Calculated properties

derived from a Pourbaix diagram (r2SCAN+U, with tabulated energies of ions and oxides) predicts that BaCo2O8P2 (space group R-3, no. 148) has a maximum Pourbaix decomposition energy per Co atom at pH 0 from 1.23 to 1.8 V of 1.25 eV.